First-principles data

H6O2ICl [R3m], -3% biaxial strain in the (0001) plane | optB88-vdW (remark: doubtful: it relaxed to a cell whose proportions differ from the given one's by over 8%; without LO-TO splitting) | top optical phonon 2821 cm-1
Rh3Zn2Sb [P-3m1], +1% strain applied along the [11-20] axis | GGA-PBEsol | lowest optical phonon at the zone centre (negative if imaginary) 104.7 cm⁻¹
nine-layer rhombohedral BaRuO3, -0.8% strain applied along the [0001] axis | HSE12s+SOC | volume 13.6 Å³/atom; vs expt.: unstrained BaRuO3 (R-3m): volume = 13.78 Å³/atom (diffraction)
ordered In0.25Ga0.75N [R3m] | GFN1-xTB (tight binding) (remark: without LO-TO splitting) | top optical phonon 510 cm-1
ordered Mg0.25Hg0.25Zn0.5S [R3m], biaxially strained by +1.2% in the (0001) plane | HSE | lowest optical phonon at the zone centre (negative if imaginary) 34.67 cm⁻¹
GeBi4Te7 [P-3m1], -1.6% strain applied along the [11-20] axis | r2SCAN+rVV10 | lattice constant c 24.57 Å | density 7.492 g/cm³ | mean distance to the nearest neighbour 3.048 Å | shortest distance from Te to its first shell of neighbours 2.991 Å | longest distance from Te to its first shell of neighbours 3.261 Å | mean transverse strain 0.514 %; vs expt.: unstrained GeBi4Te7 (GeSb4Te7 type, trigonal, P-3m1): c = 24.11 Å; unstrained GeBi4Te7 (hexagonal, P-3m1): density = 7.61 g/cm³
SrMg2Sn2 [I4/mmm] | PET-MAD-S 1.6 (machine-learned potential) | energy of formation -0.31 eV/atom
ordered InAl0.5Ga0.5BAs3 [P1] | r²SCAN | hole mass (harmonic mean over directions) 0.137 m_e
ordered Mg0.25Cd0.5Zn0.25Te [R3m] | GGA-PBEsol | elastic Debye temperature 174.9 K
AgBC4P2N2 [Cmm2] | r²SCAN (remark: doubtful) | mean electron mass 2.65 m_e
AlInGaBAs4 [Pm] | GGA-PBEsol | shear modulus (Hill average) 42.87 GPa | Young's modulus (Hill average) 108.2 GPa | highest zone-centre vibration of the computed cell 570.7 cm⁻¹ | energy of mixing from In2GaBAs4 and Al2GaBAs4 in the Pmm2 structure 2.856 meV/atom | Poisson's ratio (Hill average) 0.262 | Vickers hardness (empirical estimate) 6.473 GPa
CdBePH [P3m1] | r²SCAN (remark: without LO-TO splitting) | top optical phonon 1358 cm-1
ZnZrPbO5 [P-1] | r²SCAN | energy of formation -2.07 eV/atom
Ti2NbGa [Fm-3m] | LDA | volume 15.4 Å³/atom
Cd2HfSnO6 [R3] | HSE | calculated band gap 3.60 eV
Au3AgNi2 [P4/mmm] | r²SCAN | net moment 0.15 μB/atom
Mg4ZnO5 [R3m] | r²SCAN | lowest optical phonon at the zone centre (negative if imaginary) 74.14 cm⁻¹
Mg2Sr [I41/amd] | PBEsol+U | density of states within about 0.4 eV of the Fermi level 0.755 states/eV per atom
HfTa2Cu [P4/mmm] | BEEF-vdW | density of states within about 0.4 eV of the Fermi level 0.989 states/eV per atom
SiSSe [Cmmm] | SevenNet-l3i5+D3(BJ) (machine-learned potential) (remark: doubtful: it relaxed to a cell whose proportions differ from the given one's by over 8%) | volume 25.0 Å³/atom
BaSrCa2As2O [I4mm] | GGA-PBEsol | lowest optical phonon at the zone centre (negative if imaginary) 73.87 cm⁻¹
Mg3BN3 [P4/mmm], (001) plane strained biaxially by +3%, remaining dimensions unchanged | HSE | mean distance to the nearest neighbour 1.758 Å | shortest distance from B to its first shell of neighbours 1.342 Å | longest distance from B to its first shell of neighbours 1.342 Å
LaCuTe [P-6m2] | HSE | volume 24.5 Å³/atom
HfWS2Te2 [P3m1] | r2SCAN+rVV10 | volume 23.7 Å³/atom
La2Mn2O3S2 [I4/mmm], same cell size and shape as La2Fe2O3S2 | r²SCAN | net moment 1.11 μB/atom
Ta2Nb5 [R-3m] | HSE (remark: without LO-TO splitting) | top optical phonon 194 cm-1
CsMgBeCl5 [P1] | r²SCAN | mean electronic relative permittivity 2.456 | long-wavelength refractive index (mean over directions) 1.567
BaCuSn3 [I4mm] | GGA-PBEsol | density of states within about 0.2 eV of the Fermi level 0.270 states/eV per atom | shear modulus (Hill average) 25.64 GPa | Young's modulus (Hill average) 66.65 GPa | elastic constant C11 80.38 GPa | elastic constant C12 52.36 GPa | elastic constant C13 36.08 GPa
NbPtSi [P63mc] | HSE | energy of formation -0.75 eV/atom
TaV3C2N2 [P3m1] | GGA-PBEsol | energy of formation -0.70 eV/atom
K2InBiCl6 [R3] | GGA-PBEsol | elastic constant C13 14.97 GPa | elastic constant C33 18.61 GPa | elastic constant C44 7.65 GPa | Poisson's ratio (Hill average) 0.369 | longitudinal speed of sound in a polycrystal 2.834 km/s | transverse speed of sound in a polycrystal 1.291 km/s
InGa5As6 [P31m], -1.5% strain applied along the [11-20] axis | GFN1-xTB (tight binding) | lowest optical phonon at the zone centre (negative if imaginary) 39.52 cm⁻¹